Q: What does r2SCAN+rVV10 give for Pb<sub>3</sub>(CO<sub>3</sub>)<sub>2</sub>F<sub>2</sub> [Cm]?
A: The volume per atom is 13 Å^3/atom.

Task: estimate the PBE result for LaBC<sub>8</sub> [C2/m].
Answer: volume per atom 12 Å^3/atom

Q: What does r2SCAN give for ThCN [C2/m]?
A: The volume per atom is 17 Å^3/atom.

Q: What does PBE give for SrLuInBr<sub>6</sub> [P312]?
A: The volume per atom is 40 Å^3/atom.

Q: What does r2SCAN give for Ti<sub>4</sub>SnB<sub>4</sub>S [R3m]?
A: The volume per atom is 12 Å^3/atom.

Q: What does r2SCAN give for Li<sub>2</sub>YPt<sub>2</sub>As<sub>2</sub> [R-3m]?
A: The volume per atom is 18 Å^3/atom.

Task: estimate the r2SCAN result for TlYS<sub>2</sub> [R-3m].
Answer: volume per atom 26 Å^3/atom

Task: estimate the r2SCAN result for caustic soda [I4<sub>1</sub>md].
Answer: volume per atom 9 Å^3/atom
In the lab, NaOH (P21/m) shows a volume of 10.98 Å³/atom (diffraction).

Task: estimate the PBE result for Tb<sub>2</sub>WB<sub>6</sub> [P6/mmm].
Answer: volume per atom 11 Å^3/atom

Q: What does PBE give for Fe6AlSi [P4/mmm]?
A: The volume per atom is 11 Å^3/atom.

Task: estimate the PBE result for Mn<sub>2</sub>Co<sub>3</sub>NiGe<sub>2</sub> [I-42d].
Answer: volume per atom 12 Å^3/atom

Q: What does r2SCAN+rVV10 give for lanthanum(III) sulfide [Cmcm]?
A: The volume per atom is 27 Å^3/atom.
As measured, La2S3 (Pnma) has a volume of 25.78 Å³/atom (diffraction).

Q: What does r2SCAN give for calcium hexaborate [Pm]?
A: The volume per atom is 9 Å^3/atom.

Q: What does r2SCAN give for Sm3Te4 [I-43d]?
A: The volume per atom is 30 Å^3/atom.

Q: What does PBE give for CdI2-type ferrous bromide?
A: The volume per atom is 29 Å^3/atom.
In experiments on it, the volume is 25.63 Å³/atom (293 K, diffraction).

Q: What does r2SCAN give for GdBiSb<sub>4</sub> [P2<sub>1</sub>/m]?
A: The volume per atom is 31 Å^3/atom.

Task: estimate the r2SCAN+U result for CoRu2O6 [P-31m].
Answer: volume per atom 11 Å^3/atom

Q: What does r2SCAN+rVV10 give for rhenium nitride tetrachloride [I4]?
A: The volume per atom is 23 Å^3/atom.

Q: What does r2SCAN give for ZrFe4Co8 [I4/mmm]?
A: The volume per atom is 12 Å^3/atom.

Q: What does HSE06 give for famatinite (Cu<sub>3</sub>SbS<sub>4</sub>)?
A: The volume per atom is 20 Å^3/atom.
As measured, Cu3SbS4 (I-42m) has a volume of 19.55 Å³/atom (diffraction).

Task: estimate the r2SCAN+D4 result for NSF [Cm].
Answer: volume per atom 20 Å^3/atom

Task: estimate the r2SCAN result for Ac2Cu2O5 [Pmmm].
Answer: volume per atom 14 Å^3/atom

Task: estimate the PBE result for CsTlPb<sub>2</sub>F<sub>6</sub> [Fm-3m].
Answer: volume per atom 23 Å^3/atom

Task: estimate the r2SCAN result for Na2LiIrH6 [Fm-3m].
Answer: volume per atom 9 Å^3/atom

Q: What does r2SCAN give for Sc3Ni2CdAl3 [P-6]?
A: The volume per atom is 17 Å^3/atom.

Q: What does r2SCAN give for K<sub>3</sub>NaCaAs<sub>2</sub> [P-4m2]?
A: The volume per atom is 29 Å^3/atom.

Task: estimate the PBE result for Na2Ti3Cl8 [R-3m].
Answer: volume per atom 24 Å^3/atom
Measurements on Na2Ti3Cl8 (R-3m) find a volume of 24.20 Å³/atom (diffraction).

Q: What does r2SCAN+rVV10 give for CuFeCl<sub>4</sub> [P-42c]?
A: The volume per atom is 23 Å^3/atom.

Task: estimate the r2SCAN result for LiSc<sub>2</sub>Cl<sub>6</sub> [C2/c].
Answer: volume per atom 24 Å^3/atom

Q: What does r2SCAN give for Hf<sub>3</sub>Mn<sub>2</sub> [I4/mmm]?
A: The volume per atom is 19 Å^3/atom.

Task: estimate the r2SCAN result for Mg<sub>2</sub>MnGa<sub>3</sub> [Cmcm].
Answer: volume per atom 17 Å^3/atom

Q: What does r2SCAN give for Cu<sub>2</sub>Mg<sub>3</sub>O<sub>4</sub>Cl<sub>2</sub> [I4/mmm]?
A: The volume per atom is 13 Å^3/atom.